DFT results

SevenNet-l3i5 (machine-learned potential) predicts that CuAg2Sn (Fm-3m) (remark: without LO-TO splitting) has a top zone-centre optical mode of 119 cm^-1.
MS2 predicts that Si7C (P-43m) (-4.5% biaxial strain in the (001) plane) has a volume per atom of 16 Å³/atom.
revPBE predicts that GeC4Si3 (P3m1) has an average electron effective mass of 0.49 m₀.
AM05 predicts that SrPdO2 (P4/mmm) (+1% biaxial strain in the (100) plane) has a density of electronic states g(E) within roughly 0.2 eV on either side of the Fermi level of 0.538 states/eV per atom and an average electron speed at the Fermi level of 2.532 10⁵ m/s.
GGA-PBEsol gives a 2D sheet of Hf2ZrS3Se3 (+1% uniaxial strain along a shortest lattice vector) an in-plane transverse strain of -0.195 %.
GGA-PBE predicts that a 2D sheet of In2GaAl3S9 (on the lattice of In2GaSb3S9) (remark: doubtful) has an electron affinity of 5.0 eV.
GGA-PBE gives SrPbZrTiO6 (F-43m) a calculated energy band gap of 2.5 eV.
PET-MAD-S 1.6 (machine-learned potential) predicts that Ga3P2As (P3m1) has a volume per atom of 21 Å³/atom.
PET-OMAD-S+D3(BJ) (machine-learned potential) gives WMo3S6Se2 (Cm) (at 2 GPa) a volume per atom of 17 Å³/atom.
GGA-PBE gives LaOs3Si2 (P6/mmm) (remark: doubtful) a density of electronic states g(E) within roughly 0.2 eV on either side of the Fermi level of 0.907 states/eV per atom.
MACE-MPA-0 (machine-learned potential) predicts that PtCd2 (Fm-3m) (on the lattice of PtGa2) has a bulk modulus K of 252 GPa.
r2SCAN+D3(BJ) gives BiSbSe3 (R3m) an average electron effective mass of 0.14 m₀.
When Mn3GaC (Pm-3m) is measured, the ordered moment is 1.8 μB (for Mn, neutron diffraction). GGA-PBEsol gives antiperovskite Mn3GaC (Pm-3m) a density of electronic states g(E) within roughly 0.2 eV on either side of the Fermi level of 0.728 states/eV per atom, a spin polarization near the Fermi level of -38.29 % and a largest local magnetic moment (spin contribution) of 1.336 μB.
PW91 predicts that AuCoAs (P-62m) (at 7.5 GPa) has a density of electronic states g(E) within roughly 0.2 eV on either side of the Fermi level of 0.932 states/eV per atom, a spin polarization near the Fermi level of -52.61 % and a largest local magnetic moment (spin contribution) of 0.794 μB.
r²SCAN predicts that In2GaAlSe6 (R3) (+2% uniaxial strain along [0001]) has a volume per atom of 24 Å³/atom.
GGA-PBE predicts that Y10FeTl3 (P63/mmc) has a volume per atom of 29 Å³/atom.
In experiments on unstrained SnS2 (CdI2 type (C6), P-3m1), the smallest direct gap is 2.88 eV (direct transition, optical absorption). GLLB-SC predicts that berndtite (SnS2) (P-3m1) (-0.8% biaxial strain in the (0001) plane) has a calculated direct gap Eg,dir of 2.931 eV.
GGA-PBEsol gives ZrO2 (P42/nmc) (+1.2% uniaxial strain along [110]) a strain energy of 1.968 meV atom⁻¹ and an axial stress under uniaxial loading (tensile positive) of 5.033 GPa.
r²SCAN gives Hf2CN (Pm) a smallest first-neighbour distance of carbon of 2.238 angstrom and a largest C–ligand distance in the first coordination shell of 2.317 angstrom.
EAM (force field) predicts that dhcp Al (P63/mmc) has a softest optical mode frequency at q = 0 (negative if unstable) of 77.26 cm^-1.
GGA-PBEsol gives Co2NiCu2 (P3m1) (-0.75% uniaxial strain along [0001]) (remark: doubtful) a magnetization M of 0.8 μB per atom.
GGA-PBE predicts that InN (-1.5% biaxial strain in the (0001) plane) has a strain energy of 5.765 meV atom⁻¹ and a mean in-plane stress (negative in compression) of -3.759 GPa.
PET-OMAD-S (machine-learned potential) gives SnGe (Fmmm) (+1.5% shear strain between [010] and [100]) (remark: without LO-TO splitting) a top zone-centre optical mode of 203 cm^-1.
MACE-MPA-0 (machine-learned potential) predicts that SrCaZrTiO6 (Pmm2) has a formation enthalpy of -3.3 eV/atom.